According to revTPSS, Mn3Ta2O8 (space group I41/a, #88) has a formation enthalpy of -2.16 eV/atom.
According to HSE06, Mn5Si3-type Zr5Si3 has a formation enthalpy of -0.92 eV/atom. Experiment gives it a formation enthalpy of -146.7 kcal/mol (298 K).
At the RPBE level, skutterudite rhodium triantimonide shows a formation enthalpy of -0.38 eV/atom. As measured, RhSb3 (Im-3) has a formation enthalpy of -140 kJ/mol (give or take 0.022, by direct synthesis calorimetry).
At the r²SCAN level, OsGe2 (space group C2/m) shows a formation enthalpy of -0.06 eV/atom.
At the r2SCAN, corrected for spin-orbit coupling level, 1T-nickel ditelluride (space group P-3m1, #164) shows a formation enthalpy of -0.22 eV/atom. Measurements on it find a formation enthalpy of -21 kcal/mol (298 K).
At the GGA-PBEsol level, Ru2TiGe (space group Fm-3m, #225) shows a formation enthalpy of -0.72 eV/atom.
According to r2SCAN0, CrB-type NbB (space group Cmcm) has a formation enthalpy of -0.99 eV/atom.
According to rVV10, C16 Zr2Ni (space group I4/mcm, #140) has a formation enthalpy of -0.33 eV/atom. When it is measured, the formation enthalpy is -93.61 kJ/mol (298 K, direct synthesis calorimetry).
According to MS2, rock-salt NaCl (space group Fm-3m) has a formation enthalpy of -1.95 eV/atom. In the lab, it shows a formation enthalpy of -411 kJ/mol (298 K, thermochemical table).
According to MS2, alpha-cuprous thiocyanate has a formation enthalpy of 0.28 eV/atom.
According to LDA, tetraboron carbide (space group Cm, #8) has a formation enthalpy of -0.11 eV/atom. As measured, B4C (R-3m) has a formation enthalpy of -17.1 kcal/mol (298 K).
According to LAK, Mg2Cu (space group Fddd) has a formation enthalpy of -0.08 eV/atom. Experimentally, Mg2Cu (Fddd) has a formation enthalpy of -26.4 kJ/mol (powder, solution calorimetry in liquid tin).
According to HSEsol, nickel(II) niobate (space group Pbcn, #60) has a formation enthalpy of -2.56 eV/atom.
At the GGA-PBE level, IrSn2 (space group Fm-3m, #225) shows a formation enthalpy of -0.27 eV/atom.
At the HSE06 level, erbium aluminum garnet (Er3Al5O12) shows a formation enthalpy of -3.44 eV/atom.
According to HSE06, dolomite CaMg(CO3)2 (space group R-3) has a formation enthalpy of -2.24 eV/atom. As measured, it has a formation enthalpy of -2326.3 kJ/mol (298.15 K).